Computed values

- MnTe (manganese(II) telluride) [#36], -1.2% biaxial strain parallel to (100): HSE06 highest zone-centre vibration of the computed cell 191.8 cm⁻¹, largest spin moment on one atom 4.607 μB, energy relative to the unstrained cell 1.531 meV/atom, mean in-plane stress, positive in tension -0.629 GPa [experiment: unstrained MnTe (hexagonal NiAs type, P63/mmc): ordered moment 4.8 μB (for Mn, neutron diffraction)]
- VGaRu2 [#123]: PBEsol+SOC density of states within about 0.2 eV of the Fermi level 0.454 states/eV per atom
- Na2InGaSe4 [#82], under 1 GPa pressure: HSE06 lowest optical phonon at the zone centre (negative if imaginary) 53.18 cm⁻¹
- Zr5MoN6 [#187]: SevenNet-l3i5 (machine-learned potential) (remark: without LO-TO splitting) highest zone-center phonon frequency 748 cm⁻¹
- Zr3Ga [#59]: r2SCAN formation energy -0.31 eV per atom
- YbNi2Si2 [I4/mmm]: PBEsol formation energy -0.78 eV per atom
- Ti2RhPtAl2 [#187]: PBEsol lattice constant a 4.412 Å, lattice constant c 5.223 Å, density 8.445 g/cm³, mean distance to the nearest neighbour 2.543 Å
- A15 Ta3Au [#223], -0.5% biaxial strain parallel to (001): TM density of states within about 0.2 eV of the Fermi level 1.466 states/eV per atom, energy relative to the unstrained cell 1.335 meV/atom, mean in-plane stress, positive in tension -2.397 GPa
- ZnAl2Se4 [P-42m], +1.5% uniaxial strain along [110]: PBEsol static dielectric constant 9.5
- MoAu3Zn2 [#123]: LDA volume 15.1 Å³ per atom
- ZrIrBi [#216]: r2SCAN lattice constant a 6.447 Å, density 12.21 g/cm³, mean distance to the nearest neighbour 2.792 Å
- Ru2PdAl2 [#42]: HSE06 calculated band gap 0.00 eV
- Al4O4I3Br [#8]: r²SCAN+D3(BJ) mean distance from the Al site to its 4 nearest neighbours 1.931 Å
- Sn3TiS2Se3 [#156]: rVV10 bulk modulus 31 GPa
- InAu2Sb [#166]: mBEEF density of states within about 0.2 eV of the Fermi level 0.430 states/eV per atom, mean Fermi velocity 11.29 10⁵ m/s
- Fe3Ir4Ga [P4/mmm]: r2SCAN lowest optical phonon at the zone centre (negative if imaginary) 94.38 cm⁻¹
- Ba2GaNbO6 [#225]: r2SCAN formation energy -2.94 eV per atom
- RbCs2As [#225]: HSE06 formation energy -0.22 eV per atom
- Sn2TaSe4Te2 [#12], -0.5% biaxial strain parallel to (001): rVV10 lowest optical phonon at the zone centre (negative if imaginary) -78.80 cm⁻¹
- NbRh2Pt [#123]: PBEsol+SOC (remark: doubtful: it includes the strain energy of another functional's geometry) formation energy -0.61 eV per atom
- Hf2NbAu [P4/mmm]: PET-MAD-S 1.6 (machine-learned potential) elastic constant C44 73.85 GPa, Poisson's ratio (Hill average) 0.362
- BClBrI [#11], under 1 GPa pressure: RS-DDH calculated smallest direct gap 5.747 eV
- Li2MgHgBi2 [#115]: PBEsol (remark: without LO-TO splitting) highest zone-center phonon frequency 288 cm⁻¹
- Hf2Zr3TiN6 [#189]: r2SCAN resistivity from phonons at 300 K (in the basal plane) 42.19 μΩ cm, resistivity from phonons at 300 K (along c) 13.51 μΩ cm, electron-phonon coupling constant λ 0.479, electrons' mean free path at 300 K 6.461 nm
- SrSnO3 (strontium tin oxide) [#63]: r2SCAN density 6.347 g/cm³, mean distance to the nearest neighbour 2.173 Å, lattice constant a 3.194 Å, lattice constant b 10.80 Å, lattice constant c 7.719 Å, mean distance from the Sr site to its 8 nearest neighbours 2.602 Å [experiment: SrSnO3 (orthorhombic, Pnma): density 6.56 g/cm³ (powder, X-ray density)]
- Mn4Fe2AlPb [I4/mmm]: mBEEF density of states within about 0.4 eV of the Fermi level 0.720 states/eV per atom, spin polarisation near the Fermi level -40.41 %, largest spin moment on one atom 3.573 μB
- Zr3Ta6B2C [#12]: PBEsol volume 16.4 Å³ per atom
- white tin (elemental tin), uniaxial [100] strain of +1.5%: WC calculated band gap 0.00 eV [experiment: unstrained Sn (I41/amd): band gap 0 eV (a metal, no gap)]
- Ge5SSe2Te2 [#160]: PBE0 calculated smallest direct gap 1.008 eV
- anticotunnite lithia, uniaxial [010] strain of -1%: r2SCAN lowest optical phonon at the zone centre (negative if imaginary) 160.9 cm⁻¹, mean electronic relative permittivity 2.867, long-wavelength refractive index (mean over directions) 1.693 [experiment: unstrained Li2O (Fm-3m): electronic permittivity 2.68 (infrared reflectivity); unstrained Li2O (antifluorite (C1), Fm-3m): refractive index 1.644 (at 589 nm)]
- SrB2O4 (strontium metaborate) [#66]: HSE06 calculated smallest direct gap 6.741 eV, hole mass (harmonic mean over directions) 2.174 m_e, shear modulus (Hill average) 57.14 GPa, Young's modulus (Hill average) 144.2 GPa, Poisson's ratio (Hill average) 0.262, longitudinal speed of sound in a polycrystal 6.812 km/s
- Mo2Al2C [#194]: r²SCAN+rVV10+SOC formation energy -0.15 eV per atom